- LiZrRuAs (space group F-43m): PBEsol on HSE06 bands + SOC μn (directional avg., T = 300 K) 134.3 cm2/V·s, p-type carrier mobility at 300 K (orientational average) 95.76 cm2/V·s
- VFe2ZnN (space group P4/mmm): optB88-vdW (remark: not the ground state) magnetic moment 0.39 μB per atom
- CaPbCdO2ICl (space group Cm): HSE06 calculated E_gap 3.93 eV
- BeCu2SnTe4 (space group I-4), -2.4% strain applied along the [100] axis: r²SCAN minimum optical phonon frequency ω_min at the Γ point (imaginary modes negative) 58.99 cm⁻¹
- Ga2AlB2N5 (space group R3m): vdW-DF-cx ΔHf -0.94 eV per atom
- ZrS2 (space group P63mc), -4.5% biaxial strain in the (0001) plane: MACE-MPA-0+D3(BJ) (machine-learned potential) strain energy 54.17 meV atom⁻¹, direction-averaged in-plane stress σip (positive for tension) -9.205 GPa
- SnO2 (space group Pmn2_1): PBEsol (remark: doubtful) mean clamped-ion dielectric constant 5.638, polarization-averaged long-wavelength refractive index 2.374 [expt.: SnO2 (P42/mnm): refractive index = 1.997 (at 589 nm); SnO2 (rutile, P42/mnm): electronic permittivity = 3.9]
- NaSrP (space group F-43m): PET-OMAD-S (machine-learned potential) isotropic shear modulus μ (Hill approximation) 13.10 GPa, aggregate Young's modulus Y (VRH) 34.11 GPa, elastic stiffness c11 54.02 GPa, elastic stiffness c12 16.12 GPa, elastic stiffness c44 10.19 GPa, VRH Poisson's ratio 0.302
- ScCuOSe (space group P4/nmm): DD-RSH-CAM calculated direct band gap 2.678 eV
- KLiCdSe2 (space group I-4m2): PET-OMAD-S (machine-learned potential) volume per atom 25.1 Å^3/atom
- TaIr2Au (space group Immm): HSE06 volume per atom 15.5 Å^3/atom
- KBaTi2O6 (space group Fm-3m): PET-OMat-S (machine-learned potential) longitudinal sound velocity vl (polycrystalline) 7.540 km s⁻¹, polycrystalline transverse sound velocity 4.394 km s⁻¹, ΘD (elastic) 619.8 K
- YAlO2S (space group P4mm): PBEsol bulk modulus B0 125 GPa
- Cs3TaTe2Po2 (space group Fmm2): HSE06 calculated direct band gap 2.147 eV
- BCl (space group P4_2/nmc), pressure: 1 GPa: r²SCAN+D3(BJ) volume per atom 19.8 Å^3/atom [expt.: BCl (P42/nmc) at ambient pressure: volume = 22.29 Å³/atom (diffraction)]
- CdZn4Se4Te (space group R3m): r²SCAN volume per atom 25.0 Å^3/atom